Computed values

cotunnite-type zirconium oxide (Pnma) by MACE-MPA-0 (machine-learned potential) => formation energy per atom -3.43 eV per atom; vs experiment: ZrO2 (phase not stated): formation enthalpy = -258.2 kcal/mol, or -3.732 eV/atom (298 K)
anatase titania (I4_1/amd), uniaxially strained by +1.2% along [001] by GFN1-xTB (tight binding) => calculated energy gap 1.72 eV; vs experiment: unstrained TiO2 (anatase, I41/amd): band gap = 3.2 eV
3C-elemental silver by r²SCAN => bulk modulus 105 GPa; vs experiment: bulk modulus = 103.6 GPa
Cu4OS (P-43m) by PBE+D3(BJ) => calculated energy gap 1.12 eV
CoFeC2O6 (R-3), -2.4% biaxial strain in (0001), no Poisson relaxation by SevenNet-l3i5 (machine-learned potential) => strain energy E_s 11.79 meV per atom, half-trace of the in-plane stress tensor (compression negative) -8.373 GPa
ordered Ge0.25Si0.75O2 (Immm), strained +2.25% in shear between [010] and [100] by rigid-ion Morse (force field) (remark: without LO-TO splitting) => top zone-centre optical mode 1037 cm^-1
calcium chloride (CaCl2), 2D sheet, biaxially strained in plane by +1.2% by LDA => conduction band minimum below the vacuum level 2.73 eV
ordered InSe0.5S0.5 (Pmn2_1), +0.8% (001) biaxial strain by MACE-MPA-0 (machine-learned potential) => atomic volume 27.4 Å³ per atom